Computed values

bismuth oxide BiO2 (#4) | G0W0@r²SCAN (with r²SCAN's spin-orbit coupling added) | theoretical smallest direct gap from G0W0 with spin-orbit coupling: 1.99 eV | theoretical ΔE_g (direct minus fundamental, SOC-corrected G0W0): 0.12 eV
hafnium platinum silicide HfPt5Si (#123) | DFT (r2SCAN) | ΔE_f: -0.9 eV atom⁻¹
ordered Hf0.25Ti0.75O2 (#21) | DFT (r2SCAN) | modulus of elasticity in shear: 54 GPa | modulus of elasticity in tension: 149 GPa
SnPbSeS (#8) | vdW-DF3-opt2 | calculated density: 6.77 g/cm^3 | E_hull (compound itself excluded from the hull): 47 meV atom⁻¹
intermetallic Mg32InBi26 (#162), (0001) slab | r²SCAN+rVV10 | surface formation energy: 0.3 J/m2
MgZnSnO4 (P4122) | a hybrid's calculation of manganese's light (HSE06 ΔSCF on r²SCAN+U's structure, scaled to measurement) | photon energy of Mn(II) emission: 2.43 eV
Ag14Li3IBr18 (#8) | a fit to the RPA's screening (on r²SCAN's bands) | inverse screening length: 1.19 Å⁻¹
hafnium zirconium nitride HfZr4N (#15) | DFT (PBEsol) | calculated density: 8.00 g/cm^3 | E_hull (compound itself excluded from the hull): 26 meV atom⁻¹ | density of states at the Fermi level: 0.73 per eV per atom
ordered Ba0.5Ca0.5O2 (#14) | DFT (r2SCAN) | net magnetization: 0.0 Bohr magnetons per atom
LiPt2 (P-3m1) | r²SCAN+D4 | ΔE_f: -0.4 eV atom⁻¹
NiSrP2O7 (#14) | r²SCAN+U | ΔE_f: -2.6 eV atom⁻¹
ordered W0.5Mo0.5O3 (#4), (102) slab | r²SCAN+U | surface formation energy: 0.4 J/m2